{"compound": "Mn6FeOsIr2", "space_group": "I41md", "method": "DFT (r2SCAN)", "maximum local magnetic moment [μB]": 3.65, "Js [T]": 0.00, "magnitude of the spin polarization at the Fermi level [%]": 0.0, "magnetic energy difference ΔE = E_other − EFM (lowest-energy other order) [meV per magnetic atom]": -354}
{"compound": "Rb2NaTlF6", "space_group": "Fm-3m", "method": "PBE0", "calculated band gap [eV]": 6.48}
{"compound": "LiMg5As2N2", "space_group": "P4/mmm", "method": "the learned potential PET-MAD, at its own relaxed structure and not DFT's", "equilibrium volume predicted by a machine-learned interatomic potential [Å³ per atom]": 14.45, "E_f (MLIP energies, MLIP-relaxed geometries) [eV per atom]": -0.815, "energy relative to competing phases from a machine-learning potential at its own optimized geometries [meV/atom]": 74}
{"compound": "LuOCl", "space_group": "Pmmn", "experiment": "LuOCl (phase not stated): formation enthalpy = -227 kcal/mol (298 K)", "method": "DFT (r2SCAN)", "formation enthalpy [eV per atom]": -3.33}
{"compound": "YCu₂BS₄", "space_group": "I4̄2m, tetragonal", "method": "DFT (r2SCAN)", "density ρ [g/cm3]": 4.49, "cohesive energy [eV per atom]": 4.71}
{"compound": "Pm2AsS", "space_group": "I41/amd", "method": "r2SCAN+rVV10", "formation enthalpy [eV per atom]": -2.13}
{"compound": "TiWB₄", "space_group": "Immm, orthorhombic", "method": "DFT-PBE", "volume per atom [Å³ per atom]": 8.6}
{"compound": "YAg₂BiSe₄", "space_group": "R3̄m, rhombohedral", "method": "r2SCAN+rVV10", "density ρ [g/cm3]": 7.16, "energy above the lowest-energy combination of other phases [meV/atom]": 18, "cohesive energy [eV per atom]": 3.87}
{"compound": "WOsB", "space_group": "Ima2, orthorhombic", "method": "DFT (r2SCAN)", "formation enthalpy [eV per atom]": -0.15}
{"compound": "Cs₄CoO₂Te", "space_group": "Imm2, orthorhombic", "method": "DFT (r2SCAN)", "formation enthalpy [eV per atom]": -1.18}
{"compound": "chalcopyrite-type CuPN₂", "method": "a fit to the RPA's screening (on r2SCAN's bands)", "inverse screening radius [Å⁻¹]": 1.50}
{"compound": "ZrSnB₂", "space_group": "P3m1, trigonal", "method": "DFT (r2SCAN)", "volume per atom [Å³ per atom]": 14.6}
{"compound": "Cs₂PdI₃Cl₃", "space_group": "R3m, rhombohedral", "method": "HSEsol", "volume per atom [Å³ per atom]": 35.6}
{"compound": "Cs2AgF6", "space_group": "Cmcm", "method": "DFT-PBEsol", "formation enthalpy [eV per atom]": -1.84}
{"compound": "Cs₃Ag₃P₂", "space_group": "R3̄m, rhombohedral", "method": "hybrid DFT (HSE06)", "calculated band gap [eV]": 2.12}
{"compound": "CuW₃Te₂I₃", "space_group": "P1̄, triclinic", "method": "r2SCAN+rVV10", "volume per atom [Å³ per atom]": 26.7}
{"compound": "Eu2BiO4Cl", "space_group": "P4mm", "method": "r2SCAN+rVV10", "volume per atom [Å³ per atom]": 16.8}
{"compound": "Co₄F₁₁", "space_group": "P1, triclinic", "method": "r2SCAN+U", "density ρ [g/cm3]": 3.77}
{"compound": "KBaIr₂Ge₆", "space_group": "P4mm, tetragonal", "method": "DFT (r2SCAN)", "volume per atom [Å³ per atom]": 20.9}
{"compound": "RbEu₂O(BO₃)", "space_group": "C2/c, monoclinic", "method": "DFT-PBE", "volume per atom [Å³ per atom]": 16.0}
{"compound": "CsAgCl₂", "space_group": "P3₁21, trigonal", "experiment": "CsAgCl2 (Cmcm): volume = 29.84 Å³/atom (diffraction)", "method": "r2SCAN+rVV10", "volume per atom [Å³ per atom]": 34.5}
{"compound": "Nb₃VO₆", "space_group": "R3̄, rhombohedral", "method": "DFT-PBE", "density ρ [g/cm3]": 5.44, "energy above the lowest-energy combination of other phases [meV/atom]": 2, "cohesive energy [eV per atom]": 6.83, "electronic density of states at the Fermi level N(EF) [per eV per atom]": 0.42}
{"compound": "scheelite-type CaZnF₄", "method": "r2SCAN+rVV10, under hydrostatic pressure", "bulk modulus K under hydrostatic loading [GPa]": 80}
{"compound": "Hf₃Tl", "space_group": "R3m, rhombohedral", "method": "DFT (r2SCAN)", "formation enthalpy [eV per atom]": 0.02}
{"compound": "Sr3Mn2O7", "space_group": "I4/mmm", "method": "DFT (r2SCAN)", "K0 [GPa]": 154}
{"compound": "Ni₂Be₂As", "space_group": "P3̄m1, trigonal", "method": "DFT-PBE", "volume per atom [Å³ per atom]": 11.4}
{"compound": "NaCuV2O6", "space_group": "I222", "method": "DFT-PBEsol", "volume per atom [Å³ per atom]": 9.8}
{"compound": "KCu2TaSe4", "space_group": "Ama2", "method": "hybrid DFT (HSE06)", "calculated Eg^dir [eV]": 2.62, "density ρ [g/cm3]": 5.05, "energy above the lowest-energy combination of other phases [meV/atom]": 3}
{"compound": "K4NaAs2", "space_group": "R-3m", "method": "r2SCAN+rVV10", "volume per atom [Å³ per atom]": 32.9}
{"compound": "Y₂Cu₃O₆", "space_group": "C2/m, monoclinic", "method": "DFT (r2SCAN)", "volume per atom [Å³ per atom]": 12.3}
{"compound": "TiO2", "space_group": "P-3m1", "experiment": "TiO2 (anatase, I41/amd): band gap = 3.23 eV", "method": "r2SCAN+rVV10", "calculated band gap [eV]": 2.91}
{"compound": "CoAuF₆", "space_group": "P1̄, triclinic", "method": "r2SCAN+U", "calculated band gap [eV]": 1.84}